DFT results

triclinic C8H6O4 (space group No. 2), under an applied pressure of 2 GPa by r2SCAN+D3(BJ) => volume 8.4 A^3/atom [experimental value: C8H6O4 (P-1) at ambient pressure: volume = 9.85 Å³/atom (298 K, diffraction)]